Calculated properties

Compound	Space group	System	Functional	Remark	Result	experiment
Mn$_2$RuSn$_3$	Cmmm, #65	-	DFT-r2SCAN	-	magnetic moment per atom 0.00 μB per atom	-
CaYCuSe$_3$	Cmcm, #63	-	DFT-r2SCAN	-	V/N 23.3 Å^3/atom	-
Cu2MgSiSe3S	Cm	-	DFT-HSE06	-	calculated minimum vertical gap between the valence and conduction bands 2.22 eV	-
Hf$_4$NiGe$_4$	C2/m, #12	(11$\bar{2}$) face, spin-unpolarized	DFT-PBEsol	-	work function Φ 4.43 eV	-
ZnAu2O4	I41/amd	(001) surface	r²SCAN+U+rVV10	-	IP 6.50 eV	-
Pr$_3$Ni$_6$Si$_2$	Im$\bar{3}$m, #229	-	r²SCAN, from the Fermi surface	-	direction-averaged plasma frequency 1.34 eV	-
chalcopyrite CuInTe$_2$	-	spin-unpolarized	r²SCAN+rVV10	-	V/N 29.8 Å^3/atom	CuInTe2 (I-42d): volume 29.33 Å³/atom (diffraction)
gamma-GaSe	R3m, #160	-	HSE06+D3	-	V/N 23.7 Å^3/atom	GaSe (P63/mmc): volume 24.13 Å³/atom (diffraction)
InGa$_3$N$_4$	Cm, #8	Mg at the In position	r²SCAN, against HSE06's band edges	-	acceptor transition level relative to the valence band maximum 0.34 eV; energy separation between the deepest defect level and the nearest band edge 0.34 eV	-
Cs$_3$(SH)S	P2$_1$/c, #14	-	DFT-HSE06	-	calculated minimum vertical gap between the valence and conduction bands 2.82 eV; calculated electronic band gap E$_g$ with SOC included 2.82 eV	-
orthorhombic CrVO$_4$	Cmcm, #63	-	r²SCAN+U	-	bulk modulus B$_0$ 109 GPa	bulk modulus 63 GPa (CrVO4-type)
SnGe$_{26}$Te$_{27}$	Fm$\bar{3}$m, #225	-	HSEsol	-	calculated density 6.49 g/cm3; energy relative to competing phases 31 meV atom⁻¹	-
Ta$_4$Mo$_3$Fe	Pmmm, #47	(112) face, slab: large	DFT-r2SCAN	-	r2SCAN-calculated sulfur adsorption energy ΔE_S -3.37 eV	-
Hf4N3	R3m	-	r²SCAN+rVV10	-	calculated density 13.65 g/cm3; energy relative to competing phases 53 meV atom⁻¹; cohesive energy 7.60 eV atom⁻¹; total density of states (TDOS) at E$_F$ 0.37 per eV per atom	-
La$_2$Ni$_7$	R$\bar{3}$m, #166	-	DFT-r2SCAN	-	shear modulus G 48 GPa; Young's modulus of elasticity 128 GPa	-
Mg$_2$PdCd$_2$	I4/mmm, #139	-	DFT-r2SCAN	-	ΔE$_f$ -0.35 eV atom⁻¹	-
Cs2AgScCl6	Fm-3m	(111) surface	band alignment (HSE06, as a correction to r²SCAN+rVV10)	about 0.8 eV less on a face of like energy	OER driving force of photogenerated holes at pH 7 from HSE06 1.77 eV; lower of the HER and OER driving forces at pH 7 for the most stable facet (HSE06) 1.77 eV	-
famatinite-type In$_3$GaAs$_4$	-	-	r²SCAN+rVV10	-	V/N 26.6 Å^3/atom	-
NdZn3V4O12	Im-3	-	DFT-r2SCAN	-	calculated density 6.04 g/cm3; energy relative to competing phases 77 meV atom⁻¹; total density of states (TDOS) at E$_F$ 0.14 per eV per atom	-
ScCd8Al7Sb8Te8	P1	-	HSEsol	-	magnetic moment per atom 0.00 μB per atom	-
CaLa2Bi2	P4/mbm	-	DFT-r2SCAN	-	mean energy for a set of vacant lattice sites 1.67 eV	-
Ca8HgZnFe6Si16O48	C2	carriers: electrons	HSE06 with spin-orbit coupling where it matters, at 300 K	without spin-orbit coupling	HSE06 electron DOS mass 0.74 m_0	-
As$_2$Se$_5$	P$\bar{1}$, #2	(10$\bar{1}$) face	DFT-r2SCAN	perhaps lowered by a distortion	surface energy σ 0.18 J/m^2	-
Ni$_2$FeO$_2$(BO$_3$) ludwigite	-	-	r²SCAN+U	-	calculated density 5.16 g/cm3; energy relative to competing phases -20 meV atom⁻¹	density 5.19 g/cm³ (bonaccordite)